{"compound": "YPtCuGa2", "space_group": "P4/nmm", "system": "Al substituting for Pt, 1 in 6", "method": "DFT (r2SCAN)", "a-axis length [Å]": 4.172, "unit cell dimension c [Å]": 10.22, "average nearest-neighbor distance at the 5-coordinate dopant site [Å]": 2.560, "relative change in mean atomic volume [%]": 0.186}
{"compound": "L12 SnPd₃", "system": "Ti_Sn, 1 of 8 replaced", "method": "DFT (r2SCAN)", "a-axis length [Å]": 3.990, "average nearest-neighbor distance at the 12-coordinate dopant site [Å]": 2.771, "relative change in mean atomic volume [%]": -0.940}
{"compound": "SnCdAg₂S₄", "space_group": "Pm", "system": "Br_S (site 2 of 4), 1 of 16 replaced", "method": "DFT (r2SCAN)", "a-axis length [Å]": 6.695, "cell parameter along the b axis [Å]": 4.205, "unit cell dimension c [Å]": 7.283, "average nearest-neighbor distance at the 4-coordinate dopant site [Å]": 3.070, "relative change in mean atomic volume [%]": 3.245}
{"compound": "HgZn5S3Te3", "space_group": "P3m1", "method": "DFT (r2SCAN)", "a-axis length [Å]": 4.105, "unit cell dimension c [Å]": 20.51}
{"compound": "Pb4SeTe3", "space_group": "P-1", "system": "Al substituting for Pb (next to 1 Se and 5 Te), 1 in 16", "method": "DFT (r2SCAN)", "a-axis length [Å]": 4.531, "cell parameter along the b axis [Å]": 7.874, "unit cell dimension c [Å]": 7.854, "average nearest-neighbor distance at the 6-coordinate dopant site [Å]": 2.996, "relative change in mean atomic volume [%]": -1.228}
{"compound": "NiY₆I₁₀", "space_group": "P1̄", "system": "Te_I (site 2 of 5), with 5% tellurium", "method": "hybrid DFT (HSE06)", "a-axis length [Å]": 7.646, "cell parameter along the b axis [Å]": 9.639, "unit cell dimension c [Å]": 9.643, "average nearest-neighbor distance at the 3-coordinate dopant site [Å]": 3.017, "relative change in mean atomic volume [%]": -0.230}
{"compound": "AuLa₂LiO₂Se₂", "space_group": "P4̄m2", "method": "DFT (r2SCAN)", "a-axis length [Å]": 4.120, "unit cell dimension c [Å]": 9.102}
{"compound": "WTiN", "space_group": "I4₁md", "system": "S_N, 1 of 10 replaced", "method": "DFT (r2SCAN)", "a-axis length [Å]": 4.294, "unit cell dimension c [Å]": 7.972, "average nearest-neighbor distance at the 6-coordinate dopant site [Å]": 2.298, "relative change in mean atomic volume [%]": 2.945}
{"compound": "Ga3Al3As2Sb4", "space_group": "Pmm2", "method": "DFT (r2SCAN)", "a-axis length [Å]": 4.238, "cell parameter along the b axis [Å]": 12.75, "unit cell dimension c [Å]": 5.983}
{"compound": "Hf2VN3", "space_group": "P-3m1", "system": "W substituting for V, 1 in 4", "method": "DFT (r2SCAN)", "remark": "doubtful", "a-axis length [Å]": 3.163, "unit cell dimension c [Å]": 7.471, "average nearest-neighbor distance at the 6-coordinate dopant site [Å]": 2.198, "relative change in mean atomic volume [%]": 0.878}
{"compound": "delafossite ScAgO2", "space_group": "R-3m", "expt.": "a = 3.211, c = 18.538 Å (3-layer polytype, powder)", "method": "DFT (r2SCAN)", "a-axis length [Å]": 3.204, "unit cell dimension c [Å]": 18.60}
{"compound": "Zn₂HgTe₃", "space_group": "Cc", "system": "As_Te (site 2 of 3), with 5.56% arsenic", "method": "DFT (r2SCAN)", "a-axis length [Å]": 7.628, "cell parameter along the b axis [Å]": 13.22, "unit cell dimension c [Å]": 7.632, "average nearest-neighbor distance at the 4-coordinate dopant site [Å]": 2.452, "relative change in mean atomic volume [%]": -1.500}
{"compound": "Ru₂BiLaO₆", "space_group": "Imm2", "method": "DFT (r2SCAN)", "a-axis length [Å]": 5.513, "cell parameter along the b axis [Å]": 7.923, "unit cell dimension c [Å]": 5.682}
{"compound": "Mo₂TaN₃", "space_group": "P3̄1m", "method": "DFT (r2SCAN)", "a-axis length [Å]": 4.977, "unit cell dimension c [Å]": 5.727, "density [g/cc]": 11.21, "mean nearest-neighbour (NN) spacing [Å]": 2.187, "minimum interatomic distance [Å]": 2.182}
{"compound": "Ti₂Se", "space_group": "C2/m", "method": "DFT (r2SCAN)", "a-axis length [Å]": 13.86, "cell parameter along the b axis [Å]": 3.449, "unit cell dimension c [Å]": 9.117, "density [g/cc]": 5.326, "mean nearest-neighbour (NN) spacing [Å]": 2.609, "β angle of the conventional unit cell [degrees]": 90.98}
{"compound": "Mn5Si3", "space_group": "P63/mcm", "system": "Cu substituting for Mn (15-fold site), 1 in 20", "method": "DFT (PBEsol)", "remark": "doubtful", "a-axis length [Å]": 6.697, "unit cell dimension c [Å]": 4.570, "average nearest-neighbor distance at the 15-coordinate dopant site [Å]": 2.703, "relative change in mean atomic volume [%]": 2.138}